r²SCAN run on AlOF (Pnma) finished: volume = 10.3 Å³/atom
r²SCAN run on MgSnP₂ (magnesium tin phosphide) (I-42d, tetragonal) finished: volume = 25.0 Å³/atom
PBE0 run on scheelite ZrGeO₄ finished: volume = 10.4 Å³/atom [expt.: volume = 10.41 Å³/atom (diffraction)]
r²SCAN run on Sr2ZnMoO6 (I4/m) finished: volume = 12.4 Å³/atom [expt.: volume = 12.46 Å³/atom (diffraction)]
r²SCAN run on chalcopyrite ZnGeAs₂ (I-42d, tetragonal) finished: volume = 22.5 Å³/atom [expt.: volume = 22.40 Å³/atom (diffraction)]
r²SCAN run on Ba-Mg-Bi compound BaMg₅Bi₄ (P-3m1, trigonal) finished: volume = 31.1 Å³/atom
r²SCAN run on YCoC (P42/mmc) finished: volume = 15.3 Å³/atom
r2SCAN+rVV10 run on Hf₂Y₂O₅Se₂ (I4/mmm, tetragonal) finished: volume = 17.1 Å³/atom
r²SCAN run on Ba₂Ga₃Ge (barium gallium germanide) (P3m1, trigonal) finished: volume = 28.4 Å³/atom
r²SCAN run on fergusonite NbLuO₄ finished: volume = 11.9 Å³/atom
optB86b-vdW run on IrSb (P63/mmc) finished: volume = 19.7 Å³/atom
r²SCAN run on Sc₆Sn₂O (scandium tin oxide) (Fm-3m, cubic) finished: volume = 20.0 Å³/atom